DFT results

[rev-vdW-DF2] ZnCl2 (P42/nmc) (remark: has imaginary modes): nearest Cl–Zn separation = 2.296 Å
[RPBE on rescaled r²SCAN geometries] IrSi (Pnma, no. 62), O_i center, minimum-energy position, for H2O decomposing to dissolved O and free H2 (remark: not checked against measurements): solution energy without ZPE correction = 2.88 eV, energy of dissolution (r2SCAN ZPVE included) = 2.69 eV
[LC-ωPBE-D3(BJ)/SMD//B3LYP-D4] aqueous cleavage of the Si-N bond of SiF3-NHSiH3 (a cluster model of silicon nitride) by acetic acid, 3 additional explicit water molecules, 1 M etchant, associative pathway, not the lowest path found (remark: this method missed its lab check; rough, as a constrained structure stands in for a saddle; ωB97M-V's Si-N barriers are far below those from measured etch rates): ΔG‡ at 25 °C (maximum rise in G from the reactants or any prior minimum) = 51.9 kJ/mol
[HSE06+D3(BJ)] regular Sn-Al bond with added H near the interface of amorphous Al2O3 on SnO(001), 0.7 angstroms inside the SnO from interface 1 (remark: one site in one model; the passivant doesn't stay bonded at the defect; the defect moves or rebonds away from this site; not checked against measurements): H binding energy E_b (free-atom reference, E_F at the SnO VBM, positive = bound) = 2.29 eV, H binding energy E_b (free-atom reference, positive if bound, E_F at SnO midgap) = 2.17 eV, energy gain on capture of a neutral H atom from vacuum (Fermi level at the SnO conduction-band minimum, positive if exothermic) = 2.05 eV
[DFT-PBEsol] Pca2_1 HfO2:Y with 6.25% Y on the cation sublattice and 1.56% compensating plus 3.12% uncompensated V_O on the O sublattice, mechanically free, single Hf30Y2O61 SQS, monodomain, long axis as 1, polarization as 3, sign of P taken from the fluorite reference (remark: not checked against measurements; an electronic state is unsure): piezoelectric tensor component d33 = -2.9 pm/V, piezoelectric tensor component d31 = -1.7 pm/V, piezoelectric tensor component d32 = -1.7 pm/V, piezoelectric tensor component d15 = -2.0 pm/V, piezoelectric tensor component d24 = 7.2 pm/V, thin-film piezoelectric coefficient d33,f along c, substrate-clamped = -4.06 pm/V
[ωB97M-V//ωB97X-D3(BJ)] gaseous NiCl(NH2), name: amidochloronickel (remark: not checked against measurements): vertical electron affinity = 1.96 eV, EA (adiabatic) = 2.02 eV, first VDE of the corresponding monoanion = 2.06 eV
[transition-state theory on optB88-vdW//r²SCAN+rVV10] amorphous SiO2 with 4.1×10¹⁴ OH/cm², reaction O-[C3H9Si]* + AlMe3 → O-AlMe2* + [C3H9Si]Me (AlMe3 = trimethylaluminium) at a full inhibitor layer of (dimethylamino)trimethylsilane (bound by SiMe3(NMe2) + H* → SiC3H9* + C2H7N; 2.8 per nm²), 1.45 nm² surface unit cell, gas-phase pressure of 10 Pa (remark: not checked against measurements; one patch of a glass that a learned potential made; the slab has a lower form; with estimated vibrations): common logarithm of the forward reaction rate coefficient (per second, from the adsorbed state) at 250 °C = -8.0
[TASK on r²SCAN geometries] GaN (space group P63mc) doped with 2.7×10²¹ cm⁻³ Ge (6.25% of the N sublattice), regularly spaced neutral dopants, constrained to the pristine r2SCAN cell, no SO coupling (remark: not checked against measurements): theoretical host E_g without dopants = 2.987 eV
[r²SCAN+rVV10] monoclinic (P21/c) HfO2 with Dy on 18.8% of the cation sites and compensating vacancies on 4.69% of the O sites, stress-free, one quasi-random Hf26Dy6O61 cell (remark: not checked against measurements): Hill average of the bulk modulus, K_H = 186 GPa, Hill shear modulus, G_H = 89 GPa
[DFT-r2SCAN] Cu substitution for Si at the (114)[1-10] symmetric tilt GB in C11b-type WSi2, solute replacing Si at 0.2 Å from the GB plane, coverage of 1 atom per 0.82 nm² (remark: not checked against measurements): E_seg relative to a substitutional site in bulk WSi2 (negative if bound) = -1.28 eV
[DFT-PBEsol] monoclinic HfO2 (P2_1/c, no. 14), interstitial gold (Au_i) diffusion, path: the lowest for long-range travel, charge +3 (remark: not checked against measurements): migration barrier = 3.65 eV
[DFT-PBEsol] Ag_6 cluster on the bare buckled-dimer Ge(100) surface in its p(2×2) cell, lowest-energy isomer identified, without surface reaction (remark: the same calculation in r2SCAN+rVV10 missed its lab check; may include a change of the surface itself; an atom lies within the surface): adatom detachment energy (one atom, final state an isolated adatom) = 0.70 eV
[PBE0-D3(BJ)/SMD//B3LYP-D4] the aqueous cleavage of the Hf-N bond of Hf(OH)3-NH2 (a cluster model of the oxidised surface of a nitride of Hf) by HF2⁻, 3 further explicit waters, etchant at 1 mol/L, a path on which the metal first binds the new group (remark: this method missed its lab check; the metal has fewer neighbors than in many solids, so may react far more easily than its film; the metal may hold too few waters; ωB97M-V's barriers on metals are below measured ones): ΔG‡ at 25 °C (maximum rise in G from the reactants or any prior minimum) = 50.8 kJ/mol, log10(k_Eyring/s⁻¹) per bond at 25 °C with 1 mol/L etchant = 3.9
[rev-vdW-DF2] H transfer from adsorbed CH3CH to the Ni/Si-terminated NiSi(010) surface (unit cell with b < a < c) to give CH2CH* and H* (remark: the barrier may be too low, as DFT didn't follow the whole path): C-H bond length in the transition state (breaking bond) = 1.82 Å, magnitude of the imaginary frequency at the transition state in the rigid-slab approximation = 230 cm-1, total net Bader charge of the adsorbed species in the TS geometry = -1.41 e, zero-point vibrational energy correction to the forward reaction barrier = -0.15 eV
[DFT-r2SCAN] ZnAg2Mg (Fm-3m, no. 225): lattice parameter a = 6.422 Å [expt.: a = 6.452 Å (diffraction)]
[PBEsol on r²SCAN geometries] Cu (Fm-3m, no. 225), Fe on Cu's site at the coherent twin boundary on (111) (remark: not checked against measurements): E_seg at the site nearest the fault plane, negative for binding = 0.049 eV, ΔE_seg (most favorable site near the fault, negative = segregation favored) = -0.003 eV
[r²SCAN+rVV10] Ru substituting for Mo in free-standing monolayer 2H-MoSe2 (remark: not checked against measurements): uncharged-defect formation energy (μ_Ru from hcp Ru, μ_Mo from bcc Mo) = 2.33 eV
[r²SCAN+rVV10//rev-vdW-DF2] adsorbed layer of O atoms on W(110), surface cell area 1.14 nm² (remark: the surface itself rearranges; at best metastable in rev-vdW-DF2): average formation energy per adsorbate with respect to O2 gas, 19.3 adsorbates/nm² = -3.47 eV
[DFT-r2SCAN] amorphous 4:2:3 indium-gallium-zinc oxide, O atom (bonded to 1 In, 1 Ga and 1 Zn; 3.36 Å from the defect) at interstitial H (charge -1; as a hydroxyl; nearest metals Zn at 2.7 Å, Ga at 2.7 Å, Zn at 2.7 Å, In at 2.8 Å and In at 3.0 Å) (remark: such values missed their lab check; a learned potential made the glass; metals trap two of the electrons, and in HSE06 such forms are almost never as stable as charge +1; includes a lasting rearrangement of the glass): NQCC C_Q for ¹⁷O = 4.22 MHz, EFG asymmetry parameter η = 0.59
[ωB97M-V/SMD//B3LYP-D4 with no outer waters] aqueous [Co(NCS)(H2O)5]⁺, octahedral, quartet, ligand bound by 1 N; ligand, in any protonation state: thiocyanate: HOMO energy = -8.580 eV, LUMO energy (may be a diffuse state) = 0.399 eV, continuum solvation energy = -391.0 kJ/mol, electric dipole moment μ (centre-of-mass origin) = 19.35 D
[HSE06 at r²SCAN's lattice] Si-I, F_i-Ge_Si, +1 charge state, slightly distorted from Cs to C1 symmetry: average F–Si bond length (2 bonds of the defect F, 64-site supercell, single k-point) = 1.741 Å
[rev-vdW-DF2//r²SCAN+rVV10] initially bare Si0.5Ge0.5(100), with buckled dimers (p(2×2)), after adsorbing 4.9 F per nm², reaction 1/2 F2(g) → F(surface), 1.23 nm² surface cell (remark: r2SCAN+rVV10 missed its lab check on metals; a rebuilt layer, which a real surface needn't reach; one random arrangement of the alloy): coverage-averaged reaction energy, 0 → this coverage = -4.26 eV, average reaction energy from 3.3 per nm² to this coverage = -4.01 eV
[transition-state theory on rev-vdW-DF2//r²SCAN+rVV10] clean Ru(0001), reaction [C4H9S]* + CoCp(CO)2 → C5H5* + [C4H9S]Co(CO)2 (CoCp(CO)2 = dicarbonyl(cyclopentadienyl)cobalt) at a full inhibitor layer of butanethiol (bound by BuSH → C4H9S* + ½ H2; 5.7 per nm²), 1.57 nm² surface unit cell, gas-phase pressure of 10 Pa (remark: not checked against measurements; a higher saddle may lie on the way; an inhibitor lifts off the surface, over an unknown barrier; from a constrained structure, not a true saddle; includes a rearrangement of the surface; other bonds change too; the products lie above the transition state; the top may be a constrained point on the way into the layer; with estimated vibrations): base-10 logarithm of the per-site net rate in s⁻¹ at 150 °C, assuming no competing reactions = -29.7, base-10 logarithm of the per-site net rate in s⁻¹ at 250 °C, assuming no competing reactions = -24.4, base-10 logarithm of the per-site net rate in s⁻¹ at 350 °C, assuming no competing reactions = -20.7
[RPBE on r²SCAN geometries] excess Ag atom in non-crystalline Ru80P20, largest interstitial voids as initial sites, relaxed, arithmetic mean over sites (remark: the same calculation in r2SCAN missed its lab check; a learned potential made the glass; single hops understate the barrier to diffusion): smallest single-jump activation barrier = 1.61 eV
[r²SCAN with HSE06 band edges + a hydrogenic model with r²SCAN's band mass] tetragonal TiPbO3 (P4mm, no. 99), Co_i center, under the most favourable growth conditions for the dopant, Δμ_Co = 0 eV relative to the elemental phase (remark: a lower state may be missing; not checked against measurements): formation energy (charge 0, Fermi level at VBM) = 2.73 eV
[HSE06 on r²SCAN geometries] amorphous 1:1:2 indium-gallium-zinc oxide, Zn atom (bonded to 4 O; 3.59 Å from the defect) at interstitial H (charge +1; as a hydroxyl; nearest metals Zn at 2.3 Å, Zn at 2.5 Å, Ga at 2.5 Å, In at 2.9 Å and Ga at 3.0 Å) (remark: such values missed their lab check; a learned potential made the glass; the sign means little, as η is near 1): ⁶⁷Zn quadrupolar coupling constant C_Q = -23.9 MHz
[DD-PBE0] N on O's site in amorphous In-Zn oxide (In:Zn = 1:1), at an O site originally bonded to Zn at 1.86 Å, Zn at 1.88 Å, In at 2.07 Å (remark: a learned potential made the glass; not checked against measurements, and a related check on crystals missed; one site in one model): ΔE_rxn of O vacancy filling (½N2 reference, charge 0 → -1, E_F = E_C, negative when favored) = 0.75 eV, ΔE_rxn of O vacancy filling (½N2 reference, charge +2 → -1, E_F = E_C, negative when favored) = -0.67 eV
[RPBE] NiSi2 (Fm-3m, no. 225), vacancy-mediated germanium diffusion on the silicon sublattice, path: the lowest for long-range travel (remark: not checked against measurements): migration barrier = 1.25 eV, migration volume (positive if pressure raises the barrier) = 2.5 Å^3, rate of change of the diffusion barrier with equibiaxial tensile strain in the (001) plane, lowest value over orientations = -39 meV/%, strain derivative of the migration barrier for biaxial strain in the (001) plane (tensile positive), maximum over orientations = 13 meV/%, min. dE_m/dε over orientations (uniaxial stress ∥ [100], tensile ε > 0) = -19 meV/%, upper limit over orientations of the slope of hopping barrier versus tensile strain, uniaxial loading along [100] = 12 meV/%
[B2GP-PLYP-D3(BJ)//ωB97X-D3(BJ)] gas-phase dissociative electron attachment e⁻ + C6H5F → C6H4F⁻ (SMILES Fc1[c]cccc1) + H, parent molecule: fluorobenzene (remark: not checked against measurements): thermochemical onset at 0 K = 3.17 eV
[HSE06 on r²SCAN geometries] amorphous In-Ga-Zn oxide (In:Ga:Zn = 2:1:2), In atom (neighbours O at 2.08, 2.09, 2.10 and 2.10 Å; nearest metal Zn at 3.19 Å; 4.7 Å from the defect) at an O vacancy (charge +1; the missing O was bonded to 1 In, 1 Ga and 1 Zn; nearest metals Ga at 1.7 Å, Zn at 2.0 Å, In at 2.1 Å, In at 3.3 Å and Zn at 3.4 Å) (remark: a learned potential made the glass; the structure isn't a minimum in HSE06; this form is never the stable one in HSE06): l = 0 component of the spin population in the atom's PAW augmentation sphere = 0.002 electrons, p-projected spin density integrated over the atomic PAW sphere = 0.001 electrons, d contribution to the atomic spin moment inside the PAW sphere = 0.001 electrons
[scalar-relativistic r²SCAN] isolated neutral B–Tc atom pair, lowest-energy state found, classical scattering from the repulsive branch, Tc incident on B at rest, as a function of laboratory energy (remark: not checked against measurements): S_n(E = 1006 eV) = 415 eV Å², S_n(E = 3017 eV) = 720 eV Å², S_n(E = 10057 eV) = 1100 eV Å², S_n(E = 30171 eV) = 1420 eV Å²
[DFT (LDA)] GaN in the NaCl (B1) structure containing 16.7% dysprosium on the metal sites, zero stress, one Ga40Dy8N48 special quasirandom structure (SQS) (remark: not checked against measurements): lattice parameter a = 4.390 Å